| Crystal | Symmetry | Case | Functional | Volume per atom [Å³/atom] | expt. |
|---|---|---|---|---|---|
| Ti3SrBa2O9 | Amm2, orthorhombic | - | PET-OMAD-S (machine-learned potential) | 12.4 | - |
| rock-salt SrSe | Fm-3m | +2.4% uniaxial strain along [001] | SevenNet-0 (machine-learned potential) | 31.8 | unstrained SrSe (Fm-3m): volume = 30.23 Å³/atom (diffraction) |